Computed values

1. Fe1 I4 Mn1, 2D sheet: r2SCAN (remark: not the ground state) total magnetic moment per atom 1.50 μ_B/atom
2. osbornite (TiN): PBEsol V/N 9.3 Å³ per atom [experimental value: volume = 9.51 Å³/atom (diffraction)]
3. Hf1 S4 Zr1 [P-3m1, trigonal], +1.2% equibiaxial strain in (0001): PBE+D3(BJ) V/N 22.1 Å³ per atom
4. Ba2SrZr3O9 [Cmmm], at 5 GPa: rigid-ion Morse (force field) V/N 14.3 Å³ per atom
5. Ga1 Mg1 Zn1 [I-4m2, tetragonal]: PET-MAD-S 1.6 (machine-learned potential) formation energy 0.17 eV atom⁻¹
6. diamond (C): PBEsol bulk elastic modulus 449 GPa [experimental value: bulk modulus = 442 GPa (diamond)]
7. Ge2 O7 Sc2 [C2/c, monoclinic], in the unit cell of Ga2Ge2O7: PBE (remark: doubtful) hole effective mass (harmonic mean over directions) 2.696 mₑ
8. InGaAl2P4 [P3m1], +3% biaxial strain in the (0001) plane, other dimensions held: PET-OMat-S (machine-learned potential) lowest zone-center optical phonon frequency (negative if imaginary) 57.39 cm⁻¹